{"compound": "InAl2N3", "space_group": "Cm", "system": "point defect Co(Al) (site 4 of 4), 1 in 12", "method": "PBE", "total spin moment ms of the cell [Bohr magnetons]": 4, "max. atomic spin moment ms [Bohr magnetons]": 2.669}
{"compound": "WSeTe", "space_group": "R3m", "method": "PBE+D3(BJ)", "unit-cell parameter a [Å]": 3.393, "cell parameter along the c axis [Å]": 19.82, "D_calc [g cm⁻³]": 9.843, "mean nearest-neighbour distance [Å]": 2.603, "average interlayer spacing [Å]": 6.605}
{"compound": "zinc-blende InP", "space_group": "F-43m", "system": "(110) surface, 10.5 Å film", "expt.": "electron affinity 4.38 eV (single crystal, (110) face, photoelectric threshold minus gap)", "method": "HSE06@PBE", "electron affinity [eV]": 3.92}
{"compound": "Zn7S4Se2Te", "space_group": "R3m", "method": "PBEsol", "theoretical electronic gap between occupied and empty levels [eV]": 0.188}
{"compound": "InGa3Te2Se2", "space_group": "P3m1", "system": "neutral Ga-on-Se antisite (site 2 of 2), 32-atom cell", "method": "PBE+D3(BJ)", "mean outward displacement of first-shell atoms from the defect site [Å]": -0.080, "largest displacement of a host atom [Å]": 0.165}
{"compound": "Ta2O5 (tantala)", "space_group": "Pmmn", "system": "(010) facet, 6.6 Å film", "method": "revPBE", "specific surface energy [J/m2]": 0.59}
{"compound": "Na2In3Pb3", "space_group": "Pmmm", "method": "PBE", "formation energy per atom [eV atom⁻¹]": -0.10}
{"compound": "Zr2N", "space_group": "P42/mnm", "system": "(001) facet, 8.2 Å film", "method": "r2SCAN", "theoretical VBM–CBM gap [eV]": 0.00}
{"compound": "bct carbon", "space_group": "I4/mmm", "expt.": "C (phase not stated): band gap 5.47 eV (indirect)", "method": "PBEsol", "theoretical widest DOS gap near the Fermi level EF [eV]": 2.198, "theoretical electronic gap between occupied and empty levels [eV]": 2.198}
{"compound": "α-chromium(III) oxide", "system": "point defect Cl(O), 1 in 24", "expt.": "undoped Cr2O3 (R-3c): band gap 3.4 eV", "method": "PBEsol", "theoretical widest DOS gap near the Fermi level EF [eV]": 1.205, "theoretical electronic gap between occupied and empty levels [eV]": 0.000}
{"compound": "W (tungsten)", "method": "WC", "N(E) within ~0.4 eV of EF [states/eV per atom]": 0.493}
{"compound": "ordered Zn0.25Cd0.75Se", "space_group": "I-42m", "system": "two-dimensional crystal, 3 layers", "method": "PBE+D3(BJ)", "electron effective mass [m₀]": 0.18}
{"compound": "RbInTe2", "space_group": "I4/mcm", "system": "(101) facet, 11.3 Å film", "method": "HSE06@PBE", "theoretical minimum direct band gap [eV]": 2.213}
{"compound": "Ga4AlP4As", "space_group": "R3m", "system": "(11-20) facet, 7.8 Å film", "method": "PBEsol", "specific surface energy [J/m2]": 0.84}
{"compound": "ordered GaP0.8As0.2", "space_group": "Imm2", "system": "(100) facet, 3.9 Å film", "method": "PW91", "remark": "doubtful: it includes the strain energy of another functional's geometry", "specific surface energy [J/m2]": 0.56}
{"compound": "MgHfO3 (magnesium hafnate)", "space_group": "R-3", "method": "PBE", "static dielectric constant": 14.9}